PBEsol predicts that Ge5Si6 (No. 15) (at 6 GPa) has a V/N of 16.5 Å³/atom. LDA predicts that TlInSe3 (No. 160) (remark: without LO-TO splitting) has a top zone-centre optical mode of 173 1/cm. PBEsol gives CuAl2-type CrSb2 (I4/mcm) (spins ferromagnetic) an enthalpy of formation of 0.11 eV atom⁻¹. PBEsol gives Mn2PtPd2Ni3 (No. 25) a V/N of 12.6 Å³/atom. rev-vdW-DF2 predicts that FePS3 (No. 12) (+2.4% biaxial strain in the (001) plane) (remark: not the ground state) has a maximum first-shell bond length around sulfur of 2.082 angstrom and a strain perpendicular to the (001) plane of -1.124 %. PBEsol gives HfTiS2Se2 (C2) a V/N of 27.4 Å³/atom. PBEsol predicts that In2NSb (No. 115) (remark: without LO-TO splitting) has a top zone-centre optical mode of 397 1/cm. SevenNet-0 (machine-learned potential) gives NiPdGeSi (No. 31) (remark: doubtful: it relaxed to a cell whose proportions differ from the given one's by over 8%; without LO-TO splitting) a top zone-centre optical mode of 371 1/cm. Tersoff (force field) predicts that GaAs has a V/N of 22.6 Å³/atom. Measurements on it find a volume of 22.59 Å³/atom (diffraction). PBE+D3(BJ) gives AuScSe2 (No. 156) a cell parameter a of 4.284 angstrom, a unit-cell edge length c of 6.148 angstrom, a crystallographic density Dx of 6.796 g/cm^3 and an average distance from each atom to its closest neighbor of 2.605 angstrom. GFN1-xTB (tight binding) gives diamond cubic Si (Fd-3m) a V/N of 22.0 Å³/atom. Experimentally, Si (Fd-3m) has a volume of 20.02 Å³/atom (diffraction). optB88-vdW predicts that V6FeNi (No. 200) has a V/N of 12.6 Å³/atom. r2SCAN predicts that IrCuAl6 (No. 187) has an electronic density of states near the Fermi level (within about 0.2 eV) of 0.304 states/eV per atom. r²SCAN+D3(BJ) gives BiCl (No. 12) a V/N of 31.4 Å³/atom. r2SCAN gives beta-Sn3N4 (-0.75% uniaxial strain along [0001]) a V/N of 16.6 Å³/atom. PET-OMat-S (machine-learned potential) gives LaPdFeGe2 (No. 22) (-0.8% biaxial strain in the (001) plane) an energy relative to the unstrained structure of 0.731 meV atom⁻¹ and an average in-plane normal stress (+ tensile, − compressive) of -0.745 GPa.